Task: estimate the PET-OMAD-S (machine-learned potential) result for rhombohedral Sb in R-3m.
Answer: volume 29.8 Å³ per atom
As measured, it has a volume of 30.14 Å³/atom (diffraction).

Q: What does GFN1-xTB (tight binding) give for TaSi4C3Ge2 in P3m1 (pressure: 0.5 GPa)?
A: The volume is 14.5 Å³ per atom.